GeSi$_3$O$_8$ (space group C2/m, #12) by LDA → calculated energy band gap 3.85 eV
InBAl$_2$As$_4$ (space group Pm, #6) by PET-MAD-S 1.6 (machine-learned potential) → Hill-averaged shear modulus G$_H$ 45.12 GPa, Young's modulus E in the Hill approximation 112.3 GPa
Cr2SbTe (space group P-6m2), -2.4% biaxial strain in the (0001) plane by LDA → calculated energy band gap 0.00 eV
ZrHfN$_2$ (space group P4/mmm, #123) by GGA-PBEsol → mean atomic volume 11.6 Å³ per atom
alpha-Sr$_3$P$_2$O$_8$ (space group R-3m, #166), +1.6% biaxial strain in the (0001) plane by PBE0@PBE → calculated smallest valence-to-conduction band gap at the same k-point 8.557 eV
Li$_2$HfMoO$_6$ (space group R3, #146), -1% uniaxial strain along [0001] by PET-OMat-S (machine-learned potential) → mean atomic volume 10.8 Å³ per atom
FeCo (space group Pm-3m, #221), on the lattice of FePd by GGA-PBE → highest spin magnetic moment among all atomic sites 3.019 μ_B; vs measured: unstrained Fe0.5Co0.5 (alloy): ordered moment 2.9 μB (for Fe, neutron diffraction)
NaAg$_3$I$_4$ (space group P-43m, #215), -0.75% biaxial strain in the (001) plane by PET-MAD-S 1.6 (machine-learned potential) → E(ε) − E(0) 0.076 meV atom⁻¹, mean in-plane stress σ$_∥$ (positive = tensile) -0.054 GPa
FeB-type HfSi (space group Pnma), +2% uniaxial strain along [100] by LAK → density of electronic states g(E) within roughly 0.2 eV on either side of the Fermi level 0.204 states/eV per atom
WC-type niobium(III) nitride (space group P-6m2, #187), at 12 GPa by PET-OMat-S (machine-learned potential) (remark: without LO-TO splitting) → ω$_{max}$(Γ) 574 cm^-1
NiAs-type MoN (space group P63/mmc), -0.5% uniaxial strain along [0001] by GGA-PBEsol → average lateral strain 0.154 %
cubic lead(II) zirconate (space group Pm-3m, #221) by GGA-PBE → mean atomic volume 14.8 Å³ per atom; vs measured: PbZrO3 (Pbam): volume 14.25 Å³/atom (300 K, diffraction)
In$_2$GaAlAs$_4$ (space group Fmm2, #42) by GGA-PBE → theoretical density 4.918 g/cm3, avg. NN distance r$_{NN}$ 2.532 Å, lattice parameter a 8.427 Å, unit cell dimension b 16.87 Å, c-axis lattice parameter 11.89 Å, average nearest-neighbor distance at the 4-coordinate As site 2.582 Å
fluorite-type nickel disilicide by GFN1-xTB (tight binding) → Hill-averaged shear modulus G$_H$ 6.76 GPa, Young's modulus E in the Hill approximation 19.83 GPa, elastic stiffness coefficient c$_{11}$ 98.09 GPa, elastic stiffness coefficient c$_{12}$ 97.03 GPa, elastic stiffness coefficient c$_{44}$ 20.07 GPa
B3 aluminum monophosphide, +1.6% biaxial strain in the (111) plane by GGA-PBE → mean atomic volume 21.4 Å³ per atom
ScYN$_2$ (space group P4/mmm, #123) by RPBE → Hill-averaged shear modulus G$_H$ 128.9 GPa, Young's modulus E in the Hill approximation 307.1 GPa, elastic stiffness coefficient c$_{11}$ 340.4 GPa, elastic stiffness coefficient c$_{12}$ 67.82 GPa, elastic stiffness coefficient c$_{13}$ 87.18 GPa